First-principles data

* C15 KBi2: PET-OMAD-S (machine-learned potential) longitudinal acoustic velocity (polycrystalline average) 2.534 km s⁻¹, transverse acoustic velocity vT in polycrystalline form 1.284 km s⁻¹, ΘD (elastic) 131.0 K [measured: Debye temperature 123.4 K (single crystal, calorimetric, low-temperature specific heat)]